Calculated properties

TaHf6C7 [C2/m, no. 12]
functional: rSCAN
calculated band gap Eg: 0.00 eV

baddeleyite-type titania, shear strain of +1.5% between the [001] and [010] directions
functional: GGA-PBE
strain energy per atom: 0.313 meV atom⁻¹
shear stress: 0.664 GPa

ordered Ba0.5Sr0.5ZrS3 [P-6m2, no. 187]
functional: PET-OMAD-S (machine-learned potential)
V/N: 23.9 A^3/atom

wurtzite AlSb [P63mc], started as wurtzite
functional: SevenNet-0 (machine-learned potential)
V/N: 30.3 A^3/atom
observed: AlSb (F-43m): volume 28.86 Å³/atom (diffraction)

InBNSb [P3m1, no. 156]
functional: SevenNet-0 (machine-learned potential)
remark: doubtful: it relaxed to a cell whose proportions differ from the given one's by over 8%
C44: 16.10 GPa
Poisson's ratio (Hill): 0.364
longitudinal sound speed in the polycrystalline material: 3.783 km/s
speed of sound (shear waves, polycrystal): 1.747 km/s
elastic-constant Debye temperature TD: 224.5 K

VTaO5 [P21/m, no. 11], -3% equibiaxial strain in (010)
functional: r²SCAN
maximum first-shell bond length around tantalum: 2.176 angstrom
strain perpendicular to the (010) plane: 2.300 %

NbTa2PO10 [Pmm2, no. 25]
functional: SevenNet-l3i5 (machine-learned potential)
formation energy: -2.29 eV/atom

Ca4Li2PbBi [R-3m]
functional: PET-OMAD-S (machine-learned potential)
remark: without LO-TO splitting
highest optical phonon frequency at Γ: 249 1/cm

delafossite silver aluminum oxide [R-3m, no. 166]
functional: PET-OMat-S (machine-learned potential)
V/N: 10.8 A^3/atom
observed: AgAlO2 (P63/mmc): volume 11.09 Å³/atom (diffraction)

ordered PtGe0.375Si0.625 [Pm, no. 6]
functional: PET-MAD-S 1.6 (machine-learned potential)
remark: without LO-TO splitting
highest optical phonon frequency at Γ: 370 1/cm

mercury peroxide (HgO2) [Pa-3, no. 205]
functional: MACE-MPA-0 (machine-learned potential)
remark: without LO-TO splitting
highest optical phonon frequency at Γ: 753 1/cm

ThNi2Ge2 [I4/mmm], +1.5% biaxial strain in the (001) plane
functional: GGA-PBEsol
V/N: 16.7 A^3/atom

BaSrTi2O6 [P4/mmm], -1.2% biaxial strain in the (100) plane
functional: PET-OMAD-S (machine-learned potential)
strain energy per atom: 3.857 meV atom⁻¹
mean biaxial stress (tension positive): -4.358 GPa

GaZnPS [R3m, no. 160], -1% equibiaxial strain in (0001)
functional: GGA-PBEsol
strain energy per atom: 2.419 meV atom⁻¹
mean biaxial stress (tension positive): -1.842 GPa

Se [Pbam], at 1 GPa
functional: LDA
remark: doubtful: it includes the strain energy of another functional's geometry
H − H(C2/m): 37.57 meV atom⁻¹

SnSSe [P-3m1, no. 164], +1% equibiaxial strain in (0001)
functional: PET-MAD-S 1.6+D3(BJ) (machine-learned potential)
V/N: 24.7 A^3/atom

Pb2SeSO6 [Pm, no. 6]
functional: SevenNet-l3i5 (machine-learned potential)
formation energy: -1.17 eV/atom

NiAs-type MgTe [P63/mmc], at 3 GPa
functional: PBE+D3
calculated band gap Eg: 0.81 eV
observed: MgTe (phase not stated) at ambient pressure: band gap 3.49 eV

Sn2CuAu5 [Pmm2, no. 25]
functional: GGA-PBEsol
D_calc: 14.79 g/cc
mean nearest-neighbor separation: 2.776 angstrom
lattice constant a: 4.480 angstrom
b-axis lattice constant: 6.001 angstrom
cell parameter along the c axis: 5.368 angstrom
average Au-site bond length (12 nearest neighbors): 2.952 angstrom

alpha-silicon nitride [P31c, no. 159], -3% equibiaxial strain in (0001)
functional: GGA-PBE
strain perpendicular to the (0001) plane: 1.829 %

FeScBi2O6 [R3, no. 146]
functional: SevenNet-l3i5 (machine-learned potential)
bulk elastic modulus: 103 GPa

Sn2CuAg5 [Pmm2, no. 25], -1% equibiaxial strain in (100)
functional: GGA-PBEsol
maximum first-shell bond length around tin: 2.953 angstrom
strain perpendicular to the (100) plane: 1.021 %

W3Ti3SiGe2 [P-62m, no. 189]
functional: r²SCAN
formation energy: -0.42 eV/atom

AlScYN3 [Imm2, no. 44]
functional: r²SCAN
directionally averaged hole effective mass (harmonic mean): 0.432 m_e

Al11Ta2Ti3 [P4mm, no. 99], uniaxially strained by +2.4% along [100]
functional: PET-OMAD-S (machine-learned potential)
V/N: 15.8 A^3/atom

CoZnPt2O4 [P2/m, no. 10]
functional: GGA-PBEsol
D_calc: 11.28 g/cc
mean nearest-neighbor separation: 1.917 angstrom
lattice constant a: 5.022 angstrom
b-axis lattice constant: 2.828 angstrom
cell parameter along the c axis: 6.235 angstrom
lattice angle β of the conventional cell: 105.9 degrees

Al2Nb [Fm-3m, no. 225]
functional: revTPSS
remark: doubtful
average electron speed at the Fermi level: 3.829 10⁵ m/s

stannic oxide (SnO2) [Fd-3m, no. 227], cell parameters taken from TiO2
functional: LDA
lowest zone-center optical phonon frequency (negative if imaginary): -287.3 1/cm
average ε∞: 2.279
observed: unstrained SnO2 (rutile, P42/mnm): electronic permittivity 3.92 (low temperature)

body-centered cubic titanium
functional: GFN1-xTB (tight binding)
V/N: 17.8 A^3/atom
observed: volume 17.68 Å³/atom (298 K, diffraction)

Al2RhRu [Fm-3m, no. 225], cell parameters taken from RuCoAl2
functional: GGA-PBE
bulk elastic modulus: 267 GPa

In4Au [Ccce, no. 68]
functional: MACE-MPA-0 (machine-learned potential)
remark: without LO-TO splitting
highest optical phonon frequency at Γ: 126 1/cm

Sn2CdSrO6 [R3, no. 146]
functional: GGA-PBEsol
electron effective mass m*: 0.24 m_e